compound  space group  case  theory  remark  result  lab value
2H-TaSe2  -  -  optB86b-vdW  -  mass per unit volume 8.43 g cm⁻³; formation energy with respect to competing phases 5 meV/atom; density of states at the Fermi energy 0.93 per eV per atom  density 8.66 g/cm³ (2H)
TmMgAgAs2  P3m1  -  r²SCAN+rVV10  4f levels left out  calculated E_gap 0.94 eV  -
Bi2Mn2O7  #227  -  r²SCAN+U  -  cell volume per atom 11.9 Å³ per atom  -
Nb3V3O8  #4  -  r²SCAN+U  -  bulk elastic modulus 169 GPa  -
KAuH3  Cmmm  -  r²SCAN+rVV10  -  magnetization M 0.00 μ_B/atom  -
MgHgCd  #107  -  r²SCAN+rVV10  -  plasma energy along the a direction 7.70 eV; plasma frequency along the b axis 7.70 eV; Drude plasma frequency for E ∥ c 4.81 eV; maximum directional plasma frequency ωp,max 7.70 eV  -
Re2CoGaGe4  #118  -  r2SCAN meta-GGA  -  magnetization M 0.00 μ_B/atom  -
CaTh2CuAs3Te  C2  -  r2SCAN meta-GGA  -  shear modulus 33 GPa; E-modulus 85 GPa  -
Co3GeSi5  P4/nmm  -  r2SCAN meta-GGA  -  hyperbolic bandwidth 0.00 eV; CIELAB chroma C*ab 13; L* colour parameter 61; color coordinate a* 3; CIELAB b* -12; lowest of the three principal plasma energies 4.97 eV  -
TlSe  #166  -  rev-vdW-DF2  -  cell volume per atom 32.0 Å³ per atom  TlSe (I4/mcm): volume 28.02 Å³/atom (diffraction)
Ga4Al  #87  -  r2SCAN meta-GGA  -  cell volume per atom 17.3 Å³ per atom  -
SnCl3  #167  -  r²SCAN+rVV10  -  current spin polarisation (positive for majority spin) 0.00 %; vF (rms) 3.69 10⁵ m/s; min. plasma freq. over all directions 2.12 eV; product of bulk resistivity and electron mean free path 37.7 10⁻¹⁶ Ω m²; (ρλ)_min (best transport axis) 31.2 10⁻¹⁶ Ω m²; product of bulk resistivity and mean free path along the least favourable axis 42.1 10⁻¹⁶ Ω m²  -
ZnCo2S3  #119  -  r²SCAN+rVV10  -  maximum on-site magnetic moment 2.20 μB; magnetic polarization J 0.00 T; lowest energy among non-FM spin configurations, referenced to FM -178 meV per magnetic atom  -
FeSbO4  #65  -  r²SCAN+U, quasi-harmonic to first order  -  r2SCAN+U mean linear CTE at 300 K 4.9 ×10⁻⁶ K⁻¹; r2SCAN+U mean CLTE, 300 K to 1000 K 6.4 ×10⁻⁶ K⁻¹; mean Grüneisen coefficient at 300 K using Hubbard-corrected r2SCAN 1.03; thermal pressure coefficient (∂P/∂T)_V at 300 K (r2SCAN+U) 2.80 MPa/K; axial thermal expansivity αa at 300 K using r2SCAN with a Hubbard U correction 7.6 ×10⁻⁶ K⁻¹; axial thermal expansivity αb (r²SCAN+U, T = 300 K) 2.9 ×10⁻⁶ K⁻¹  -
Be2Mn2Al3Rh5Se16  #3  -  HSE06 hybrid DFT  -  calculated E_gap 1.34 eV  -
Cd4Te3S  Pmm2  -  r²SCAN's bands fitted to HSE06's (with spin-orbit coupling)  -  E_CBM − E_VBM of the bands used (HSE06+SOC) 1.15 eV  -
Zn4Sn3O10  #12  -  DD-RSH-CAM with spin-orbit coupling  -  calculated DD-RSH-CAM direct–fundamental gap difference Eg,dir − Eg 0.00 eV  -
ZnMn4N5  I4/m  (110) surface  r2SCAN meta-GGA  -  surface energy 1.37 J/m²  -
Ba2MgTaO6  #225  -  r2SCAN meta-GGA  -  current spin polarisation (positive for majority spin) -100 %; min. plasma freq. over all directions 1.82 eV; maximum directional plasma frequency ωp,max 1.82 eV; product of bulk resistivity and electron mean free path 29.5 10⁻¹⁶ Ω m²; (ρλ)_min (best transport axis) 29.5 10⁻¹⁶ Ω m²; product of bulk resistivity and mean free path along the least favourable axis 29.5 10⁻¹⁶ Ω m²  -
MgTi2N3  #164  -  r2SCAN meta-GGA  -  magnetization M 0.00 μ_B/atom  -
Cs4Cu10Au5  #85  -  r2SCAN meta-GGA  -  mass per unit volume 8.08 g cm⁻³; formation energy with respect to competing phases 160 meV/atom; energy of cohesion 3.10 eV/atom; density of states at the Fermi energy 0.22 per eV per atom  -
Zr8ON7  #225  -  r2SCAN meta-GGA  -  formation enthalpy -2.03 eV/atom  -
LiGaTe2  #33  -  r²SCAN+rVV10  -  mass per unit volume 4.66 g cm⁻³; formation energy with respect to competing phases -15 meV/atom; energy of cohesion 3.13 eV/atom  -
DyHS  #194  -  r²SCAN+rVV10  -  formation enthalpy -1.84 eV/atom  -